We ran HSE06 on Cu2GaBS4 (I-4) and found that its enthalpy of formation is -0.59 eV per atom. When S4Se2Ti3 (P3m1, No. 156) is calculated with LDA (remark: doubtful: it includes the strain energy of another functional's geometry), the enthalpy of formation is -1.35 eV per atom. When GeLaZr (P4/nmm, No. 129) is calculated with r2SCAN, the out-of-plane (c-axis) ρλ product is 49.95 10⁻¹⁶ Ω m². We ran PBEsol on AlO4Ta (C2/m, No. 12) and found that its enthalpy of formation is -3.00 eV per atom. When AgPdSn2 (P4/mmm, No. 123) (in the unit cell of AgInSn2) is calculated with r2SCAN, the mean NN distance is 3.027 Å and the mean bond length between the Pd site and its 12 nearest neighbours is 3.058 Å. We ran HSE06 on Hf3O8Sn (P-43m, No. 215) (remark: without LO-TO splitting) and found that its highest optical phonon frequency at Γ is 745 cm-1. We ran r2SCAN+SOC on HfTaNb2N4 (P4mm) and found that its enthalpy of formation is -1.29 eV per atom. When CuPt4 (I4/m) is calculated with r2SCAN, the enthalpy of formation is -0.09 eV per atom. We ran r2SCAN on Al3Nb4 (P6/mmm, No. 191) and found that its basal-plane resistivity due to electron-phonon scattering at 300 K is 73.97 micro-ohm cm, its phonon-limited resistivity along the c axis at 300 K is 30.23 micro-ohm cm, its EPC constant λ is 0.832 and its electron mean free path at 300 K is 2.392 nm. When NSc2VZn (P4/mmm, No. 123) is calculated with r2SCAN, the magnetization M is 0.34 Bohr magnetons per atom. We ran MS1 on AlNi (P213, No. 198) and found that its N(E) within ~0.2 eV of EF is 0.336 states/eV per atom. We ran PBEsol on AgInMg2Se4 (I-42m, No. 121) (under biaxial strain of -1.5% in the (100) plane) and found that its lowest optical phonon frequency at Γ (imaginary shown as negative) is 40.17 cm-1. In the lab, CuInS2 (I-42d) shows a formation enthalpy of -222 kJ/mol (give or take 0.034, from 902 to 1,110 K, by Knudsen-cell mass spectrometry). When chalcopyrite CuInS2 (I-42d, No. 122) is calculated with r2SCAN, the enthalpy of formation is -0.65 eV per atom. We ran HSE06 on BeZnSeTe (R3m) and found that its enthalpy of formation is -0.62 eV per atom. We ran r2SCAN on CHfSTa (P-6m2, No. 187) and found that its volume is 14.2 Å3/atom. When Ag2Au2SbSn (I4mm, No. 107) (in the unit cell of Au2Cu2SnSb) is calculated with r2SCAN, the mean NN distance is 2.620 Å and the mean bond length between the Ag site and its 12 nearest neighbours is 2.857 Å.